At the HSE03 level, orthorhombic KGe3P3 (space group #26) (+1.2% biaxial strain in the (001) plane) shows a theoretical lowest direct bandgap of 1.614 eV.
At the PBE0@PBE level, trigonal Pb6S5Se (space group #164) (+2.4% biaxial strain in the (0001) plane) shows a theoretical lowest direct bandgap of 1.481 eV.
At the GW (G0W0@PBE) level, vacancy-ordered double perovskite Cs2TeCl6 (+2% biaxial strain in the (001) plane) shows a theoretical lowest direct bandgap of 4.583 eV.
At the r2SCAN level, monoclinic AgInW2O8 (space group #13) (-2.4% biaxial strain in the (001) plane, other dimensions held) shows a theoretical lowest direct bandgap of 2.163 eV. Experiment gives AgInW2O8 (P2/c) a band gap of 3.12 eV (nanostructure, UV-vis diffuse reflectance).
According to PBEsol, monoclinic HfTiO4 (space group #7) (+2.4% uniaxial strain along [010]) has a theoretical lowest direct bandgap of 2.861 eV.
At the HSE06@PBE level, monoclinic Sn3GeO4 (space group #4) (-3% biaxial strain in the (010) plane, other dimensions held) shows a theoretical lowest direct bandgap of 2.081 eV.
According to PBE, tetragonal Ag2PbGeSe4 (space group #82) (+2% uniaxial strain along [110], other dimensions held) has a theoretical lowest direct bandgap of 1.005 eV.
According to HSE06, tetragonal SnSi2Ge3 (space group #119) (+2% biaxial strain in the (001) plane) has a theoretical lowest direct bandgap of 0.603 eV.
According to HSE06@PBE, Sr2ZrHfO6 (space group P4/mmm) (at 16 GPa) has a theoretical lowest direct bandgap of 5.722 eV.
According to PBE, α-GeTe (+1.5% biaxial strain in the (0001) plane) has a theoretical lowest direct bandgap of 0.751 eV.
At the HSE06@PBE level, LiNbO3-type LiTaO3 shows a theoretical lowest direct bandgap of 5.734 eV. In the lab, it shows a smallest direct gap of 4.9 eV (298 K).
According to PBE+D3(BJ), InGa3Al2P6 (space group P-4m2) (-3% biaxial strain in the (110) plane, other dimensions held) has a theoretical lowest direct bandgap of 1.258 eV.